Calculations on HfTiSb in I4/mmm, #139 with r2SCAN meta-GGA yield a CIELAB a* − b* of -6.0. Calculations on CrI3 in P63/mcm with Boltzmann equation in r2SCAN+U+rVV10 (remark: without scattering by spins) yield a lowest directional κL at 300 K (r2SCAN+U, phonon BTE) of 0.58 W/m-K, a ratio of maximum to minimum directional lattice thermal conductivity at 300 K from the Boltzmann transport equation with r2SCAN+U of 15.35 and an average lattice thermal conductivity at 300 K (dispersion-corrected r2SCAN+U) of 3.33 W/m-K. Calculations on Y3InTe2 in C2/m with r2SCAN+rVV10 yield an enthalpy of formation of -1.25 eV/atom. With r2SCAN meta-GGA, we obtain for Ta4Nb2C5 in C2/m a phonon-limited resistivity at 300 K along the most conductive direction (r2SCAN) of 29.39 μΩ·cm. With HSE06 hybrid DFT, we obtain for Sr2Hf7O16 in R-3, #148 a BTE-calculated κ_latt in the direction of easiest heat flow at 300 K (DFT-HSE06) of 6.30 W/m-K. Calculations on Ca3Al2Sb4 in Pnnm with r2SCAN meta-GGA yield an enthalpy of formation of -0.85 eV/atom. Calculations on the (100) surface of defect chalcopyrite CdGa2Te4 in I-4 with r2SCAN+rVV10 yield a surface energy σ of 0.52 J/m^2. With r2SCAN+rVV10, we obtain for MgHg4Te5 in I-4, #82 a calculated smallest direct gap of 0.24 eV. With r2SCAN meta-GGA, we obtain for NaAu2Ga in Pnma a shear modulus of 20 GPa and a modulus of elasticity of 55 GPa. Calculations on TaTe3 in Cmcm, #63 with rev-vdW-DF2 yield a mean atomic volume of 26.6 Å^3/atom. Calculations on Tc3Ru in Pm-3m, #221 with r2SCAN meta-GGA yield a shear modulus of 166 GPa and a modulus of elasticity of 425 GPa. Calculations on Nd2GeBr2 in P-3m1, #164 (temperature: 300, mass of: Nd, mass: 40.1) with Boltzmann equation in r2SCAN+rVV10, with Nd's mass set to 40.1 yield a relative coherence contribution to the lattice thermal conductivity at 300 K (BTE, r2SCAN, one element's mass changed) of 2.05 %, a four-phonon contribution to the total scattering rate of heat-carrying phonons at 300 K with one element's mass modified (BTE, r2SCAN) of 6.3 %, a phonon MFP at 50% κL accumulation at 300 K from the r2SCAN BTE with the atomic mass of one element modified of 42.6 nm, a r2SCAN phonon thermal conductivity in the a direction at 300 K from Boltzmann transport theory with one element's mass artificially altered of 6.38 W/m-K, a r2SCAN lattice thermal conductivity κ_lat in the b direction at 300 K from the Boltzmann transport equation with one element's mass altered of 6.38 W/m-K and a r²SCAN Boltzmann transport lattice thermal conductivity κ_lat along c at 300 K with an artificial mass for one element of 0.97 W/m-K. With r2SCAN+rVV10, we obtain for SmAg3Te3 in R-3 a theoretical density of 7.40 g/cm³ and an energy relative to competing phases of 9 meV per atom. Calculations on Sc3Mo4 in I4/mmm with DFT (PBEsol) yield a net magnetic moment μ of 0.00 μ_B/atom. Calculations on Gd2Si2O7 in P-1 with r2SCAN meta-GGA yield a mean atomic volume of 12.3 Å^3/atom. Experiment gives it a volume of 12.29 Å³/atom (diffraction). Calculations on MgNbPd6 in Fm-3m, #225 with r2SCAN, for the best-conducting or the mean polarisation (remark: above a zero of ε1 at 0.57 eV that is too damped to count) yield a lowest plasmon energy for the electric field along the most conductive direction or averaged over directions of 9.72 eV. With r2SCAN+DMFT at 600 K with a fixed double counting, paramagnetic, with an assumed rate for phonons, we obtain for Re12Os17 in I-43m, #217 (remark: with mostly assumed scattering) a dc resistivity ρ at T = 600 K (DMFT) of 67 μΩ·cm and a S (DMFT, 600 K) of -5.3 uV/K. Calculations on Ba4Nb2O9 in P6_3/m, #176 with HSE06 hybrid DFT yield a net magnetic moment μ of 0.00 μ_B/atom. With r2SCAN meta-GGA, we obtain for Hf2ZrGaN in Cmcm, #63 a mean atomic volume of 16.6 Å^3/atom. Calculations on BaMg2S3 in Immm with HSE06 hybrid DFT yield a calculated smallest direct gap of 3.31 eV, a bandgap calculated with spin–orbit coupling (SOC) of 2.92 eV, a theoretical density of 3.39 g/cm³ and an energy relative to competing phases of 25 meV per atom. With r2SCAN meta-GGA, we obtain for Ho3Cu6Sn5 in Immm, #71 an enthalpy of formation of -0.42 eV/atom. With r2SCAN meta-GGA, we obtain for a (3 2 1)-oriented surface of Sc4Ge3 in I-43d, #220 a surface energy σ of 1.47 J/m^2. With r2SCAN meta-GGA, we obtain for SrBAsO5 in P3_1, #144 a lattice contribution to the thermal conductivity at 300 K, maximized over direction (Boltzmann equation, r2SCAN functional) of 3.60 W/m-K. With Boltzmann equation in the hybrid HSE06, we obtain for BeAl2SiN4 in I-42m, #121 a HSE06 BTE fraction of phonon thermal conductivity arising from intermode tunneling at 300 K of 0.24 %, a κL,max/κL,min at 300 K (HSE06, BTE) of 1.18, a HSE06-BTE phonon thermal conductivity at 300 K, minimised over all directions of 107.74 W/m-K, a mean relative phonon linewidth at 300 K (HSE06) of 0.2 % and an average lattice thermal conductivity at 300 K from the Boltzmann transport equation (HSE06) of 114.08 W/m-K.